DFT results

AlAs₄B₄Sb [#8] (+1.5% shear strain between [010] and [001]) was studied in CHGNet 0.3.0 (machine-learned potential), where its energy relative to the unstrained structure equals 0.499 meV per atom and its τ equals 0.629 GPa. Si (at 8 GPa) was studied in DFT-PBE, where its GH equals 64.53 GPa, its Young's modulus (Voigt–Reuss–Hill average) equals 164.5 GPa, its C11 equals 185.4 GPa, its C12 equals 89.54 GPa and its C44 equals 78.75 GPa. In the lab, Si (Fd-3m) at ambient pressure shows a shear modulus of 64.1 GPa, a Young's modulus of 160 GPa (298 K), a C11 of 165.7 GPa (single crystal, 298 K, adiabatic) and a C12 of 64.98 GPa. In the lab, Si (diamond, Fd-3m) shows a C44 of 79 GPa (single crystal, 298 K, p-type, 160 ohm cm, Debye-Sears effect). Within DFT-PBE, NaAuRe2O8 [I-4] (at 3 GPa) (remark: doubtful) is found to have a harmonic mean of the directional hole effective masses of 3.845 m₀. Within PBE+D3(BJ), B₂F₈LiNa [#38] (+1% biaxial strain in the (010) plane) is found to have an electron effective mass m* of 0.67 m₀. CaCuF₃ [#10] was studied in DFT-PBE, where its unit-cell parameter a equals 4.367 Å, its cell parameter along the b axis equals 3.663 Å, its c equals 5.900 Å, its density equals 2.944 g/cm^3, its average nearest-neighbor distance equals 1.989 Å and its conventional unit cell angle β equals 106.3 deg. Within DFT (LDA), delta2-MoN (remark: doubtful: it includes the strain energy of another functional's geometry) is found to have an E_f of -0.8 eV per atom. In experiments on MoN (phase not stated), the formation enthalpy is -17 kcal/mol. Within DFT-PBEsol, O₆Ti₂Zr [#5] (-1.5% biaxial strain in the (100) plane) is found to have a maximum distance from Zr to its first-shell neighbors of 1.958 Å. Within DFT-PBEsol, an atomically thin sheet of MoO₆W (remark: doubtful) is found to have an electron affinity (EA) of 7.1 eV. Ag₂CdLi [#225] was studied in PET-OMAD-S (machine-learned potential) (remark: without LO-TO splitting), where its highest Γ-point phonon frequency equals 312 cm^-1. Mg₂N₂Sr [#99] (-1% uniaxial strain along [100]) was studied in DFT-PBEsol, where its c equals 5.701 Å, its density equals 3.390 g/cm^3, its average nearest-neighbor distance equals 2.144 Å, its shortest center-to-vertex distance in the N coordination polyhedron equals 2.028 Å, its maximum distance from N to its first-shell neighbors equals 2.224 Å and its mean ε_trans equals 0.146 %. Al₃CuNiPt [#38] was studied in DFT-PBEsol, where its volume equals 13 A^3/atom. BaSi₂ [#213] (on the lattice of SrSi2) was studied in DFT-r2SCAN (remark: without LO-TO splitting), where its highest Γ-point phonon frequency equals 414 cm^-1. Experimentally, BaSi2 (orthorhombic, Pnma) has a highest zone-centre phonon of 486 cm⁻¹ (film, Raman microscopy). cubic H₂Lu (-2% biaxial strain in the (001) plane) was studied in DFT-r2SCAN, where its volume equals 10 A^3/atom. Experiment gives unstrained H2Lu (Fm-3m) a volume of 10.62 Å³/atom (diffraction). Pt was studied in GFN1-xTB (tight binding), where its volume equals 17 A^3/atom. Experimentally, it has a volume of 15.08 Å³/atom (diffraction). Within DFT-r2SCAN, α-H₂Mg [#136] (at 4 GPa) is found to have an electron effective mass m* of 0.52 m₀. O₃ScY [#156] was studied in DFT-PBEsol, where its volume equals 12 A^3/atom. Ni₂PdPt₂ [#44] was studied in DFT-PBEsol, where its density equals 15.35 g/cm^3, its average nearest-neighbor distance equals 2.527 Å, its unit-cell parameter a equals 2.688 Å, its cell parameter along the b axis equals 3.723 Å, its c equals 13.27 Å and its mean Pd-site bond distance (CN = 12) equals 2.672 Å. Within rigid-ion Morse (force field), MgO₅Zn₄ [#119] (+2% biaxial strain in the (110) plane) is found to have a volume of 12 A^3/atom. CrMoN₅Ti₃ [#107] (on the lattice of CrTi3ZrN5) was studied in AM05, where its total magnetic moment per atom equals 0.2 Bohr magnetons per atom. BaI₂ [#225] was studied in HSE06@PBE, where its theoretical lowest direct bandgap equals 4.463 eV. Al₂In₂OS₅ [#5] (-1% uniaxial strain along [100]) was studied in DFT-PBEsol, where its volume equals 18 A^3/atom. Within DFT-PBEsol, Y2Al2GeSi [Amm2] is found to have an average DOS within approximately ±0.2 eV of the Fermi level of 0.277 states/eV per atom. Within LDA (VWN), CsCl-type HgMn [#221] (+1% uniaxial strain along [001]) is found to have a total magnetic moment per atom of 0.0 Bohr magnetons per atom. Within DFT-r2SCAN, NbO₆PbSr₂ [#123] is found to have an E_f of -2.5 eV per atom. InGaSe2 [R3m] (+4.5% uniaxial strain along [1-100]) was studied in PET-OMAD-S+D3(BJ) (machine-learned potential) (remark: without LO-TO splitting), where its highest Γ-point phonon frequency equals 261 cm^-1. Within GW (G₀W₀@LDA), 4H-Se₂Sn [#186] is found to have a theoretical Eg of 0.5 eV. In experiments on Se2Sn (P-3m1), the band gap is 1.23 eV (piezoreflectance and absorption). Within PET-MAD-S 1.6 (machine-learned potential), HgGeBi2 [P3m1] is found to have a GH of 7.81 GPa, a Young's modulus (Voigt–Reuss–Hill average) of 21.96 GPa, a C11 of 53.44 GPa, a C12 of 40.99 GPa, a C13 of 26.53 GPa and a C33 of 56.40 GPa. WMoTe4 [P-6m2] (+1% biaxial strain in the (0001) plane) was studied in rev-vdW-DF2, where its unit-cell parameter a equals 3.570 Å, its c equals 14.02 Å, its density equals 8.482 g/cm^3, its average nearest-neighbor distance equals 2.740 Å, its shortest center-to-vertex distance in the Te coordination polyhedron equals 2.738 Å and its maximum distance from Te to its first-shell neighbors equals 2.743 Å. Within BLYP, Cu3Au-type Ag₃Au is found to have a theoretical Eg of 0.0 eV. Within DFT-PBEsol, Bi₄Ca₂HfMn [#115] (-0.75% biaxial strain in the (001) plane) is found to have a unit-cell parameter a of 4.375 Å, a c of 11.15 Å, a density of 8.942 g/cm^3, an average nearest-neighbor distance of 3.041 Å, a shortest center-to-vertex distance in the Mn coordination polyhedron of 2.894 Å and a maximum distance from Mn to its first-shell neighbors of 3.093 Å. HfSi₄Ti₂Zr [#47] was studied in PW91, where its average DOS within approximately ±0.2 eV of the Fermi level equals 0.536 states/eV per atom. B₂In₂N₃P [#8] was studied in DFT-PBE, where its density equals 5.406 g/cm^3, its average nearest-neighbor distance equals 1.748 Å, its unit-cell parameter a equals 12.06 Å, its cell parameter along the b axis equals 3.305 Å, its c equals 5.534 Å and its conventional unit cell angle β equals 115.5 deg.